| compound | symmetry | case | theory | remark | calculated lowest direct band-gap energy E$_{dir}$ [eV] | lab value |
|---|---|---|---|---|---|---|
| YSc2In2N5 | Imm2 | +1% biaxial strain in the (001) plane | HSE06 | - | 2.121 | - |
| AlN | Fm-3m | - | WC | - | 5.667 | AlN (F-43m): smallest direct gap = 5.93 eV (film, spectroscopic ellipsometry) |
| monoclinic gallia | - | - | HSE06@PBE | - | 3.660 | smallest direct gap = 4.9 eV (β, ARPES) |
| ordered WS$_{1.5}$Te$_{0.5}$ | P3m1, no. 156 | - | HSE06@PBE | - | 1.625 | - |
| RbAlO2 | Fd-3m | - | PBEsol | - | 3.368 | - |
| ordered GaSe$_{0.75}$S$_{0.25}$ | P3m1, no. 156 | - | PBEsol+D3 | - | 0.888 | - |
| ordered Hf$_{0.25}$Zr$_{0.75}$Se$_{2}$ | P$\bar{3}$m1, no. 164 | (0001)-plane biaxial strain: +1.6%, cell clamped out of plane | GFN1-xTB (tight binding) | doubtful: it relaxed to a cell whose proportions differ from the given one's by over 8% | 0.067 | - |
| ordered SrZr$_{0.5}$Hf$_{0.5}$O$_{3}$ | Amm2, no. 38 | - | mBJ | - | 5.173 | - |
| Cd6S3Se2Te | P31m | +3% uniaxial strain along [1-100], other dimensions held | PBE0@PBE | - | 1.920 | - |
| Mg$_{4}$As$_{2}$O$_{9}$ | P$\bar{3}$c1, no. 165 | (0001)-plane biaxial strain: -3.6%, cell clamped out of plane | HSE06+D3(BJ) | - | 5.525 | - |
| YSc2InN4 | R3m | +1.5% biaxial strain in the (0001) plane, other dimensions held | r2SCAN | - | 2.050 | - |
| ordered InP$_{0.75}$As$_{0.25}$ | Cm, no. 8 | - | HSE06@PBE | - | 1.054 | - |
| orthorhombic dicalcium silicide | - | [100]–[010] shear strain: +3.6% | HSE06@PBE | - | 0.674 | unstrained Ca2Si (Pnma): band gap = 0.9 eV (298 K, from conductivity slope or optical absorption edge, not stated which) |
| SnSi$_{2}$O$_{6}$ | C222, no. 21 | in the GeSi$_{2}$O$_{6}$ lattice | PBE | doubtful | 3.402 | - |
| CdMgS2 | R3m | +1.5% biaxial strain in the (0001) plane | HSE06@PBE | - | 2.725 | - |
| CdGeSb2Te5 | P3m1 | +2% biaxial strain in the (0001) plane | PBE0@PBE | doubtful: the step to a band edge, which was taken from another method's bands, may not hold here | 0.989 | - |